Calculated properties

| compound | symmetry | case | lab value | method | remark | result |
|---|---|---|---|---|---|---|
| cubic Sr₃CaF₈ | Pm3̄m | - | - | PBEsol | - | calculated Eg^dir 6.574 eV |
| tetragonal Cd₂STe | P4̄m2 | +1.5% (110) biaxial strain, out-of-plane dimension fixed | - | PET-OMat-S (machine-learned potential) | without LO-TO splitting | highest optical phonon frequency at Γ 210 cm^-1 |
| monoclinic K₂Mn₂O₃ | P2₁/c | - | - | PBE | - | shortest O nearest-neighbour distance 2.010 Å; longest O bond length in the first coordination shell 2.148 Å |
| tetragonal KSrHfBiO₆ | P4₂/mmc | - | - | PBEsol | - | E_form -2.33 eV atom⁻¹ |
| HfTiPtSe6 | P3m1 | - | - | r2SCAN+rVV10 | doubtful: it includes the strain energy of another functional's geometry | E_form -1.08 eV atom⁻¹ |
| trigonal BiTaPI | P3m1 | - | - | PBE+D3(BJ) | - | DOS within ~0.4 eV of EF 0.680 states/eV per atom |
| HfTa3C4 | Pm-3m | +1% biaxial strain in the (111) plane | - | PBE | - | DOS within ~0.2 eV of EF 0.288 states/eV per atom; total energy per atom referenced to zero strain 4.101 meV atom⁻¹; mean in-plane stress σ∥ (positive = tensile) 5.711 GPa |
| trigonal HgCd₃S₂Se₂ | P3m1 | +3% (0001) biaxial strain, out-of-plane dimension fixed | - | Stillinger-Weber (force field) | - | frequency of the lowest Γ-point optical mode (negative values denote imaginary frequencies) 45.60 cm^-1 |
| orthorhombic Hf₂ZrVO₈ | Cmmm | - | - | SCAN | - | maximum site-projected spin moment 0.984 μB |
| tetragonal GePb₃ | P4̄m2 | - | - | PBE+D3(BJ) | - | DOS within ~0.2 eV of EF 0.314 states/eV per atom |
| cubic Pd₃Rh | Pm3̄m | - | - | PBE | - | DOS within ~0.2 eV of EF 1.966 states/eV per atom; Voigt–Reuss–Hill shear modulus 66.73 GPa; VRH-averaged elastic modulus E 179.0 GPa; elastic tensor component C11 241.3 GPa; elastic tensor component C12 161.0 GPa; elastic tensor component C44 93.75 GPa |
| orthorhombic SnWO₅ | Pmn2₁ | under uniaxial strain of +3% in the [100] direction | - | HSE06@PBE | - | calculated band gap Eg 2.52 eV |
| α-GaAsO4 | P3121 | -2% biaxial strain in the (0001) plane | - | PBE | - | strain perpendicular to the (0001) plane 1.044 % |
| rhombohedral Ti₄VCN₄ | R3m | under uniaxial strain of +1% in the [0001] direction | - | optB88-vdW | - | DOS within ~0.2 eV of EF 0.482 states/eV per atom |
| PtGe2 | Pnnm | - | - | LDA | - | DOS within ~0.2 eV of EF 0.376 states/eV per atom |
| trigonal InGaAl₂N₄ | P3m1 | - | - | r²SCAN | - | volume per atom 11.9 Å3/atom |
| tetragonal LaCo₂As₂ | I4/mmm | - | volume 17.21 Å³/atom (298 K, diffraction) | PBEsol | - | volume per atom 16.6 Å3/atom |
| cubic sodium hexafluorobismuthate | Fm3̄m | in the NaSbF₆ lattice | - | GW (G₀W₀@PBE) | - | calculated band gap Eg 7.05 eV |
| monoclinic MgZn₂O₃ | Cm | under uniaxial strain of +2.4% in the [100] direction | - | PBE | - | total energy per atom referenced to zero strain 2.457 meV atom⁻¹; uniaxial stress (tension positive) 2.808 GPa |
| trigonal HgZnSe₂ | P3m1 | in the HgZnS₂ lattice | - | r2SCANh | - | calculated band gap Eg 1.21 eV |
| Mg2Zn3O5 | Imm2 | - | Zn0.6Mg0.4O (alloy, wurtzite, P63mc): optical gap 4.35 eV (film, 298 K, direct-gap plot, excitonic edge, barrier layer, optical transmittance) | optB88-vdW | - | calculated band gap Eg 1.60 eV |
| monoclinic SiGe | Cm | - | - | LDA | - | volume per atom 20.9 Å3/atom |
| TaSe2 | - | sheet | - | PBE | - | workfunction 5.39 eV |
| 4H-ZnS | P63mc | - | ZnS (phase not stated): hole mass 0.58 m_e | LDA | - | hole effective mass (harmonic mean over directions) 0.376 m_0 |
| tetragonal Sr₂RuNbO₆ | P4/mmm | - | - | MACE-MPA-0 (machine-learned potential) | without LO-TO splitting | highest optical phonon frequency at Γ 586 cm^-1 |
| monoclinic ZrMoO₄ | P2₁ | under uniaxial strain of +3% in the [001] direction | - | PBE | - | DOS within ~0.4 eV of EF 0.371 states/eV per atom |
| rhombohedral ScAl₅N₆ | R3 | - | - | PBEsol | - | ρ 3.324 g cm⁻³; average nearest-neighbor distance 1.906 Å; lattice parameter along the a axis 5.537 Å; lattice parameter c 14.90 Å; mean distance between the scandium site and the 4 closest atoms 2.068 Å |
| wurtzite GaSb | P63mc | - | - | PBEsol | - | volume per atom 28.5 Å3/atom |
| trigonal Cr₂SeTe | P3̄m1 | - | - | PET-OMat-S (machine-learned potential) | - | elastic tensor component C44 19.55 GPa |
| YCd3 | Fm-3m | at 3 GPa | YCd3 (Fm-3m) at ambient pressure: volume 25.45 Å³/atom (diffraction) | PBEsol | - | volume per atom 21.0 Å3/atom |
| tetragonal dibarium stannate | I4/mmm | in the Ba₂PbO₄ lattice | - | PBE | - | average nearest-neighbor distance 2.286 Å; mean distance between the tin site and the 6 closest atoms 2.149 Å |
| cubic LiNiAl₂ | Fm3̄m | at a pressure of 4 GPa | - | PBE | - | lattice parameter along the a axis 5.818 Å; ρ 4.034 g cm⁻³; average nearest-neighbor distance 2.519 Å; shortest Ni nearest-neighbour distance 2.519 Å; longest Ni bond length in the first coordination shell 2.519 Å; volume strain εV -3.518 % |